DFT results

GaAlAsSb (space group P3m1)
functional: PBE
cell volume per atom: 27 Å^3/atom

MoSi3V4 (space group I4/mcm, #140)
functional: r2SCAN
cell volume per atom: 13 Å^3/atom

Ge2BiSb3Te4Se4 (space group Cm)
functional: PET-OMat-S (machine-learned potential)
cell volume per atom: 32 Å^3/atom

BiSbTe4 (space group C2/m)
functional: PET-OMAD-S (machine-learned potential)
cell volume per atom: 31 Å^3/atom

tetragonal PSn
functional: PBEsol
cell volume per atom: 22 Å^3/atom

AlNO4 (space group I-4, #82)
functional: SevenNet-l3i5 (machine-learned potential)
cell volume per atom: 11 Å^3/atom

L10 MnGa (space group P4/mmm)
functional: LDA
cell volume per atom: 12 Å^3/atom

scheelite-type O4RbTc (space group I4_1/a, #88)
functional: revPBE
cell volume per atom: 22 Å^3/atom
observed: volume = 18.70 Å³/atom (diffraction)